Computed values

In the lab, NiTi (Pm-3m) shows a Young's modulus of 83 GPa (austenite, approximate), a C11 of 180 GPa (B2), a C12 of 150 GPa (B2), a C44 of 40 GPa (B2) and a Poisson's ratio of 0.33 (austenite). In the lab, NiTi (phase not stated) shows a shear modulus of 27 GPa (parent (austenite) phase). According to PET-OMat-S (machine-learned potential), CsCl-type NiTi has a G_Hill of 32.61 GPa, a Hill Young's modulus EH of 91.39 GPa, a single-crystal elastic constant C11 of 179.0 GPa, a single-crystal elastic constant C12 of 141.8 GPa, a single-crystal elastic constant C44 of 47.54 GPa and a VRH Poisson's ratio of 0.401.
According to GGA-PBE, FeLiNbO₄ [Imma] (sheared by +4.5% between the [100] and [010] axes) has a computed bandgap of 0.0 eV.
At the r²SCAN level, GeSiSn [Imm2] (under biaxial strain of -1.6% in the (100) plane) shows a cell length a of 4.162 Å, a lattice constant b of 12.31 Å, a unit-cell edge length c of 5.801 Å, a crystal density of 4.904 g/cm³, a mean NN distance of 2.451 Å and a shortest Sn–X distance (X in the first shell) of 2.565 Å.
According to GGA-PBEsol, ordered Ba₀.₅Sr₀.₅F₂ [P4/mmm] (remark: doubtful) has a mh* (harmonic average over directions) of 3.040 m_0.
According to PET-OMAD-S (machine-learned potential), Au₃CuSn₄ [C2/m] (under biaxial strain of -2% in the (001) plane) has an elastic strain energy of 5.604 meV atom⁻¹ and an average in-plane stress (tensile positive) of -2.153 GPa.
At the r²SCAN level, AsMnPt [F4̄3m] shows a near-Fermi-level density of states (DOS, window half-width ≈ 0.2 eV) of 0.295 states/eV per atom, an avg. Fermi velocity vF of 6.940 10⁵ m/s, a spin polarization near EF of 51.55 % and a max. atomic spin moment ms of 4.062 Bohr magnetons.
At the HSE06@PBE level, a 2D form of ordered GaTe₀.₅Se₀.₅ (uniaxial ε = -1% along the shortest lattice translation) shows a computed bandgap of 1.8 eV.
Measurements on BiSb (R-3m) find a density of 8.392 g/cm³ (284.15 K, specific gravity of Bi-Sb alloy). At the GGA-PBE level, BiSb [R3m] shows a crystal density of 7.979 g/cm³, a mean NN distance of 3.031 Å, a cell length a of 4.487 Å, a unit-cell edge length c of 11.84 Å and a shortest Bi–X distance (X any atom) of 3.031 Å.
At the HSE06@PBE level, AlGaIn₂O₆ [R3] (under biaxial strain of +1% in the (112̄0) plane) shows a computed bandgap of 3.6 eV.
At the GFN1-xTB (tight binding) level, SnSi5C6 [P3m1] (at 6 GPa) shows a frequency of the lowest Γ-point optical mode (negative values denote imaginary frequencies) of 78.94 1/cm.
According to r²SCANh, SnGeSeS3 [P1] (-1.5% uniaxial strain along [001]) has a computed bandgap of 2.8 eV.
Measurements on unstrained CSi (P63mc) find a volume of 10.34 Å³/atom (diffraction). According to PET-MAD-S 1.6 (machine-learned potential), wurtzite CSi (under biaxial strain of -1.2% in the (101̄0) plane) has a volume of 10 Å³ per atom.
At the GGA-PBE level, Si2GeN4 [P21/m] shows a volume of 11 Å³ per atom.
According to GGA-PBE, CeO₃Sr [P3m1] (under biaxial strain of -4.5% in the (0001) plane) has an elastic strain energy of 51.84 meV atom⁻¹ and an average in-plane stress (tensile positive) of -12.26 GPa.
In experiments on unstrained Al2Cu (I4/mcm), the volume is 14.96 Å³/atom (diffraction). According to GGA-PBEsol, Al₂Cu [P3̄m1] ([11̄00] axis strained uniaxially by +1.5%) has a volume of 15 Å³ per atom.
According to MACE-MPA-0 (machine-learned potential), O₃SrTi [Amm2] ((010)-plane biaxial strain: +2%, cell clamped out of plane) has an elastic strain energy of 9.905 meV atom⁻¹ and an average in-plane stress (tensile positive) of 6.001 GPa.